Computed values

Within DFT-r2SCAN, AsClF2La2 in #99 is found to have a bulk modulus of 77 GPa. MnNi4Pd2Pt in #47 was studied in MACE-MPA-0 (machine-learned potential), where its bulk modulus equals 183 GPa. Within MACE-MPA-0 (machine-learned potential), V5P4Br4 in Cm is found to have a bulk modulus of 27 GPa. In experiments on GaSb (F-43m), the bulk modulus is 56.43 GPa. GaSb was studied in PET-OMat-S (machine-learned potential), where its bulk modulus equals 46 GPa. In the lab, Co (Fm-3m) shows a bulk modulus of 182 GPa (300 K). Within DFT-PBEsol, Co in Fm-3m is found to have a bulk modulus of 250 GPa. Within Stillinger-Weber (force field), S2SeTeZn4 in #156 is found to have a bulk modulus of 98 GPa. Within DFT-PBE, GeLa2 in #194 is found to have a bulk modulus of 50 GPa. As measured, GaN (Fm-3m) has a bulk modulus of 208 GPa (NaCl type, high-pressure phase, equation-of-state fit, high-pressure X-ray diffraction). NaCl-type GaN was studied in DFT-PBEsol, where its bulk modulus equals 232 GPa. Si2TaTi in #187 was studied in PET-OMAD-S (machine-learned potential), where its bulk modulus equals 162 GPa. F4K2Mg in #139 was studied in DFT-PBEsol, where its bulk modulus equals 51 GPa. Au2BiSn in P-6m2 was studied in PET-OMAD-S (machine-learned potential), where its bulk modulus equals 84 GPa. Ni2RuTa in #123 was studied in DFT-PBE, where its bulk modulus equals 237 GPa. CsBaBr3 in Pnma was studied in MACE-MPA-0 (machine-learned potential), where its bulk modulus equals 12 GPa. Experiment gives GaP (cubic, F-43m) a bulk modulus of 89 GPa. wurtzite GaP in #186 was studied in DFT-r2SCAN, where its bulk modulus equals 86 GPa. PdPt3Sn4Ti4 in #215 was studied in PET-MAD-S 1.6 (machine-learned potential), where its bulk modulus equals 132 GPa. Co5Fe2MnPd4 in #25 was studied in SevenNet-l3i5 (machine-learned potential), where its bulk modulus equals 179 GPa. CoFe4Pd5 in #123 was studied in EAM (force field), where its bulk modulus equals 178 GPa. Within PET-OMat-S+D3(BJ) (machine-learned potential), ZrTiCo2As2 in P-4m2 is found to have a bulk modulus of 161 GPa. Within DFT-r2SCAN, ordered NiSe0.5S0.5 in #187 is found to have a bulk modulus of 134 GPa. Experimentally, Nb (Im-3m) at ambient pressure has a bulk modulus of 174.9 GPa (polycrystal, ultrasonic interferometry). Nb in Im-3m (at 2 GPa) was studied in GFN1-xTB (tight binding), where its bulk modulus equals 114 GPa. ordered Sc0.75In0.25N in #166 was studied in DFT-r2SCAN, where its bulk modulus equals 204 GPa. Within SevenNet-0 (machine-learned potential), Ge4LuV in #22 is found to have a bulk modulus of 89 GPa. CrFe3O6 in #146 was studied in rigid-ion Morse (force field), where its bulk modulus equals 231 GPa. ThCo2 in Fd-3m was studied in DFT-PBEsol, where its bulk modulus equals 164 GPa. As measured, TeZn (F-43m) has a bulk modulus of 51 GPa. Within PBE+D3, wurtzite TeZn in #186 is found to have a bulk modulus of 49 GPa. ordered Na0.5Li2.5P in #156 was studied in DFT (LDA), where its bulk modulus equals 40 GPa. PdSSe in #14 was studied in rVV10, where its bulk modulus equals 44 GPa. Ge3CO8 in C2 was studied in DFT-PBEsol, where its bulk modulus equals 36 GPa. Within MACE-MPA-0 (machine-learned potential), CdMgO3Zn in #156 is found to have a bulk modulus of 99 GPa. Within PET-OMat-S (machine-learned potential), Cu2NiSn in Pm is found to have a bulk modulus of 126 GPa. Within r2SCAN+D3(BJ), ordered Hf0.5Zr0.5S2 in #156 is found to have a bulk modulus of 39 GPa. In experiments on Ag (Fm-3m), the bulk modulus is 103 GPa (isotropic). Ag was studied in SevenNet-l3i5 (machine-learned potential), where its bulk modulus equals 93 GPa.